Computed values

Zr₂MoCu (Fm-3m, no. 225), W-on-Mo substitution, 1 of 8 replaced / DFT (PBEsol) / density of states within about 0.4 eV of the Fermi level: 0.718 states/eV per atom
Ba₂ZnO₃ (C2/c, no. 15), B-on-Zn substitution, 1 of 4 replaced / r2SCAN+rVV10 / net spin moment of the cell: 0.983 μB / largest spin moment on one atom: 0.072 μB
TiTaZnC(11-20) (R3m, no. 160), slab thickness = 6.1 Å / DFT (PBEsol) / surface energy: 2.5 J/m2
cubic perovskite cesium strontium fluoride, S-on-F substitution, 1 of 21 replaced / r2SCAN+D4 (remark: doubtful: it includes the strain energy of another functional's geometry) / substitution energy: 5.4 eV
CrB-type yttrium monosilicide, Sn-on-Si substitution, 1 of 16 replaced / r2SCAN+D3(BJ) / density of states within about 0.4 eV of the Fermi level: 0.487 states/eV per atom
Ba₃As₂S₈ (P-3m1, no. 164) / SG4 / median energy of the optical transitions: 5.750 eV
TiAl2 (Pmmn) / PET-MAD-S 1.6 (machine-learned potential) / volume: 16 Å³/atom; vs observed: TiAl2 (Cmmm): volume 16.09 Å³/atom (diffraction)
Ba4Cu2O4IClBr2 (Amm2) / DFT-LDA (remark: doubtful: it relaxed to a cell whose proportions differ from the given one's by over 8%) / volume: 21 Å³/atom
MgVCo₂ (P4/mmm, no. 123) / r2SCAN+rVV10 / density of states within about 0.2 eV of the Fermi level: 0.481 states/eV per atom / mean Fermi velocity: 3.439 10⁵ m/s / spin polarisation near the Fermi level: 38.23 % / largest spin moment on one atom: 1.094 μB
silver gallium selenide (Pna2₁, no. 33) / r2SCAN meta-GGA / volume: 25 Å³/atom; vs observed: AgGaSe2 (I-42d): volume 24.26 Å³/atom (diffraction)
Ru₃CuAl₄ (P4/mmm, no. 123), neutral Ru-site vacancy (site 3 of 3), cell size N_atoms = 32 / HSE06 hybrid DFT / density of states within about 0.4 eV of the Fermi level: 0.229 states/eV per atom
RuSn2 (I4/mcm) / mBEEF / density of states within about 0.4 eV of the Fermi level: 0.629 states/eV per atom
Fe₅Co₂Ni (Pm, no. 6), neutral Ni-site vacancy, cell size N_atoms = 32 / r2SCAN meta-GGA / mean outward shift of the defect site's first shell of neighbours: -0.077 Å / largest shift of a host atom: 0.116 Å
CdHgAsBr (Pmma, no. 51), 2D slab, 1-layer / HISS+SOC / computed smallest direct gap: 2.672 eV
niobium ditelluride (P-6m2, no. 187), 2D slab, 1-layer / DFT-LDA (remark: doubtful: it includes the strain energy of another functional's geometry) / formation energy: -0.4 eV/atom
Nb₈Pd (I4/mmm, no. 139), neutral Nb-site vacancy (14-fold site), cell size N_atoms = 27 / r2SCAN meta-GGA / density of states within about 0.4 eV of the Fermi level: 0.916 states/eV per atom
Sc₈CS₄ (R-3m, no. 166) / BEEF-vdW / density of states within about 0.4 eV of the Fermi level: 0.593 states/eV per atom
In3Zn2Ga10P15 (P1), close pair / HSE06 hybrid DFT / computed widest gap near the Fermi level: 2.155 eV / computed gap between filled and empty levels: 0.000 eV
Nb₂Sn₃(001) (Cmce, no. 64), slab thickness = 10.6 Å / r2SCAN meta-GGA / work function: 4.3 eV
Na2AlBS4 (C2) / r2SCAN meta-GGA / onset of strong absorption (10 per μm): 4.807 eV / reflectance at 589 nm: 14.49 % / refractive index at 589 nm: 2.230 / extinction coefficient at 589 nm: 0.000 / refractive index at 193 nm: 2.462 / extinction coefficient at 193 nm: 1.608
Ta2Cr (I4/mmm) / r2SCAN+rVV10 / volume: 16 Å³/atom
Pd₃Te(110) (I-4, no. 82), slab thickness = 14.4 Å / DFT (PBEsol) / work function: 4.6 eV
Ag₆InSb (P4/mmm, no. 123), neutral Sb-site vacancy, cell size N_atoms = 32 / rMS-RPBEl / density of states within about 0.4 eV of the Fermi level: 0.273 states/eV per atom
GaAl₅N₃P₃ (P3m1, no. 156), Sn-on-P substitution (next to 4 Al), 1 of 12 replaced / DFT (PBEsol) (remark: doubtful) / net spin moment of the cell: 0.317 μB / largest spin moment on one atom: 0.046 μB
Ru₂Co₃NiAl₆ (Pmmm, no. 47), neutral Al-site vacancy (next to 6 Al, 4 Co and 4 Ru), 24-atom supercell, referenced to the pure elements / r2SCAN meta-GGA / formation energy: 4.4 eV
PtNi2Si3 (R3m), (11-20) surface, 7.4 Å film / HSE06 hybrid DFT (remark: doubtful: the cells may differ in a second way, such as a distortion that only some of them made, so their differences needn't come from the stated change) / work function: 4.9 eV
ordered Mg₀.₅Zn₀.₅S₀.₂₅Se₀.₂₅Te₀.₅ (P-4, no. 81) / DFT (PBEsol) / volume: 26 Å³/atom
tantalum tetrachloride (C2/m, no. 12), neutral interstitial Ta, cell size N_atoms = 40 / HISS / computed widest gap near the Fermi level: 0.920 eV / net spin moment of the cell: 1 μB / largest spin moment on one atom: 0.233 μB
Hf₃TaS₇Se (P3m1, no. 156), Cl-on-S substitution (site 4 of 7), 1 of 28 replaced / HSE06+D3(BJ) (remark: doubtful: it includes the strain energy of another functional's geometry) / substitution energy: -0.6 eV
CsRbNbVN₄ (F-43m, no. 216) / HSE06 hybrid DFT / bulk modulus: 112 GPa
VNi (Pnma, no. 62) / r2SCAN meta-GGA / lattice constant a: 9.550 Å / lattice constant b: 3.938 Å / lattice constant c: 5.000 Å
hexagonal YGaO₃ (P6₃cm, no. 185), P-on-O substitution (site 3 of 4), 1 of 18 replaced / DFT (PBEsol) (remark: doubtful) / computed widest gap near the Fermi level: 0.637 eV